Calculations on NaTl2Br3 (space group Immm) with r²SCAN+rVV10 yield a calculated smallest direct gap including spin–orbit coupling (SOC) of 2.69 eV.
With r2SCAN, we obtain for Na₃Li₂IO₆ (space group C2/m) a calculated smallest direct gap including spin–orbit coupling (SOC) of 3.21 eV.
With r2SCAN, we obtain for AcO(OH) (space group P2₁) a calculated smallest direct gap including spin–orbit coupling (SOC) of 4.24 eV.
With r²SCAN+rVV10, we obtain for Ba6IrP2Br3 (space group C2/m) a calculated smallest direct gap including spin–orbit coupling (SOC) of 1.73 eV.
Calculations on Ta₂Co₂AlSb (space group I4̄2d) with r2SCAN yield a calculated smallest direct gap including spin–orbit coupling (SOC) of 1.05 eV.
Calculations on CuScSnS₃ (space group Pnma) with r2SCAN yield a calculated smallest direct gap including spin–orbit coupling (SOC) of 1.70 eV.
Calculations on IrTe6Cl3 (space group R-3c) with r²SCAN+rVV10 yield a calculated smallest direct gap including spin–orbit coupling (SOC) of 1.12 eV.
With r²SCAN+rVV10, we obtain for CuSbS2 (space group P-1) a calculated smallest direct gap including spin–orbit coupling (SOC) of 0.80 eV. Experimentally, CuSbS2 (orthorhombic chalcostibite, Pnma) has a smallest direct gap of 1.41 eV (powder, UV-VIS-NIR diffuse reflectance).